First-principles data

Q: What does SCAN+rVV10 give for Al2CO (R-3m)?
A: The volume per atom is 10 Å3/atom.

Q: What does LAK give for KGeO6I (P312, trigonal)?
A: The volume per atom is 15 Å3/atom.

Task: estimate the DFT-r2SCAN result for Co4NiPtGa6 (I4/mmm) (at 15 GPa).
Answer: volume per atom 11 Å3/atom

Task: estimate the SevenNet-l3i5+D3(BJ) (machine-learned potential) result for TlCl2Br (Cm) (at 1.5 GPa).
Answer: volume per atom 27 Å3/atom

Task: estimate the rSCAN result for zinc-blende SiGe (F-43m).
Answer: volume per atom 21 Å3/atom

Task: estimate the PET-OMat-S (machine-learned potential) result for Zr3VO (zirconium vanadium oxide) (Pm-3m, cubic).
Answer: volume per atom 18 Å3/atom

Q: What does PBEsol+U give for EuNiGe3 (I4mm)?
A: The volume per atom is 18 Å3/atom.

Task: estimate the PET-OMAD-S (machine-learned potential) result for Pd4Cu intermetallic (Fmmm, orthorhombic).
Answer: volume per atom 14 Å3/atom

Experimentally, MgH2 (P42/mnm) at ambient pressure has a volume of 10.27 Å³/atom (diffraction).
Task: estimate the PET-OMAD-S (machine-learned potential) result for tetragonal magnesium hydride (at 1.5 gigapascals).
Answer: volume per atom 10 Å3/atom

Task: estimate the rVV10 result for Zr2SnSe6 (zirconium tin selenide) (P-3m1, trigonal).
Answer: volume per atom 26 Å3/atom

Task: estimate the DFT (LDA) result for BaMgAl2Ga intermetallic (F222, orthorhombic).
Answer: volume per atom 23 Å3/atom

Q: What does MACE-MPA-0 (machine-learned potential) give for Cd4SSe3 (R3m)?
A: The volume per atom is 29 Å3/atom.

Task: estimate the DFT-PBEsol result for Ba2Ca2SiGeSe8 (Pm, monoclinic).
Answer: volume per atom 27 Å3/atom

Q: What does vdW-DF2 give for IST (In3SbTe2) (Immm, orthorhombic) (at 2 gigapascals)?
A: The volume per atom is 33 Å3/atom.

Task: estimate the DFT-r2SCAN result for Ca2Fe4B4ON (Cmmm).
Answer: volume per atom 11 Å3/atom

Task: estimate the DFT (LDA) result for LiHfRhPb intermetallic (F-43m, cubic).
Answer: volume per atom 16 Å3/atom